formula & symmetry & theory & volume [Å³/atom] & lab value \\
\hline
half-Heusler TiRhSb & - & r2SCAN+D3(BJ)-ATM & 18.8 & - \\
Hf2Ti2Ni4SiGe3 & Cm, monoclinic & r²SCAN & 15.4 & - \\
KAg3ZrSe2S2 & Cmm2 & r²SCAN & 27.9 & - \\
Ir2ZnAl intermetallic & Fm-3m, cubic & PBEsol & 13.3 & - \\
Ti3SnC & Pm-3m & r²SCAN & 15.1 & - \\
Sc7Ga5Ge6O30 & P1 & MACE-MPA-0 (machine-learned potential) & 12.4 & - \\
Ti2Rh intermetallic & I4/mmm, tetragonal & PBEsol & 14.9 & - \\
TiNbCu intermetallic & P4/nmm, tetragonal & PBEsol & 15.1 & - \\
Zr4N4BrClI2 & Fmm2, orthorhombic & rev-vdW-DF2 & 22.6 & - \\
FeCo5Ni12 intermetallic & Cmmm, orthorhombic & PET-OMat-S (machine-learned potential) & 10.8 & - \\
In5AlP6 (indium aluminum phosphide) & R3, rhombohedral & PBEsol & 24.4 & - \\
K5AuCl4 (potassium gold chloride) & C2/m, monoclinic & r²SCAN & 32.3 & - \\
Nb4CoRh3 intermetallic & Fmm2, orthorhombic & SevenNet-l3i5 (machine-learned potential) & 15.8 & - \\
ScGaAl2N4 & Pm & TM & 11.6 & - \\
ordered Hf1.5Zr0.5Ni3 & Cm, monoclinic & r²SCAN & 14.9 & - \\
Fe6Pd8CoNi intermetallic & Cmmm, orthorhombic & PBEsol & 13.1 & - \\
Ge2CSn3Si2 & Cm, monoclinic & PBEsol & 22.4 & - \\
Pb4Sn4S2TeSe5 & Pm, monoclinic & PBEsol & 27.2 & - \\
HfTi2N3 & C2/m & PBEsol & 10.1 & - \\
MgCdZn2Te4 (magnesium cadmium zinc telluride) & R3m, rhombohedral & HSE06 & 31.7 & - \\
PbGeSi14C4 & P1, triclinic & GFN1-xTB (tight binding) & 18.0 & - \\
Sc5Rh4Sn intermetallic & P4/mmm, tetragonal & PBEsol & 17.4 & - \\
MgCd2Y3Au2Ag & Amm2, orthorhombic & HSEsol+SOC & 22.0 & - \\
WMo2Se3Te3 & Cm, monoclinic & r2SCAN+D3(BJ) & 23.1 & - \\
Ti3V3Pt2 & R32 & HSE03 & 14.6 & - \\
Zn4SbPN6 & Cm, monoclinic & PBEsol & 11.6 & - \\
NiCu3Al intermetallic & Cm, monoclinic & r²SCAN & 11.9 & - \\
In4GaAs2Sb3 & Imm2, orthorhombic & PET-OMAD-S (machine-learned potential) & 30.8 & - \\
BeHg3Te2S2 & Cmm2, orthorhombic & PBEsol & 26.3 & - \\
Sr2NiCuP2 (strontium nickel copper phosphide) & P-6m2, hexagonal & r²SCAN & 20.2 & - \\
roterbärite (CuPdBiSe3) & - & r²SCAN & 23.1 & volume 22.66 Å³/atom (diffraction) \\
CoRu3Ni4Si4 (cobalt ruthenium nickel silicide) & Pm, monoclinic & PBEsol & 11.5 & - \\